First-principles data

Task: estimate the r²SCANh result for SnZn2SiP4 in I-4.
Answer: atomic volume 20.6 Å³ per atom

Task: estimate the r2SCAN meta-GGA result for BaHfSb2 in R-3m.
Answer: atomic volume 32.3 Å³ per atom

Q: What does r2SCAN meta-GGA give for Pt4La in P6/mmm?
A: The atomic volume is 18.8 Å³ per atom.

Q: What does r2SCAN meta-GGA give for W5B2S in I4/mcm?
A: The atomic volume is 12.4 Å³ per atom.

Q: What does r²SCAN+rVV10 give for Y6RuTe2 in P-62m?
A: The atomic volume is 26.6 Å³ per atom.

Q: What does r2SCAN meta-GGA give for Hf(CN2)2 in P42/mnm?
A: The atomic volume is 17.1 Å³ per atom.

Task: estimate the r2SCAN meta-GGA result for Hf2GaAl in P4/mmm.
Answer: atomic volume 18.3 Å³ per atom

Q: What does r2SCAN meta-GGA give for Zn2Ge3O8 in C2/c?
A: The atomic volume is 10.7 Å³ per atom.
Measurements on Zn2Ge3O8 (P4332) find a volume of 10.65 Å³/atom (diffraction).

Task: estimate the r2SCAN meta-GGA result for Ti4VCrC6 in P2/m.
Answer: atomic volume 9.7 Å³ per atom

Q: What does r²SCAN+rVV10 give for MoCd8Hg2LiS12 in P1?
A: The atomic volume is 24.4 Å³ per atom.

Q: What does r²SCANh give for IrIn15Si8O40 in P2?
A: The atomic volume is 14.1 Å³ per atom.

Task: estimate the r²SCAN+rVV10 result for Th2CaN3 in P-3m1.
Answer: atomic volume 16.8 Å³ per atom